DFT results

Al2Se3 (I4_1md, No. 109); r2SCAN+rVV10; V/N: 27.2 Å³/atom; vs observed: Al2Se3 (Cc): volume 24.63 Å³/atom (diffraction)
LaTi2O5 (Pmmn); r2SCAN meta-GGA; V/N: 13.5 Å³/atom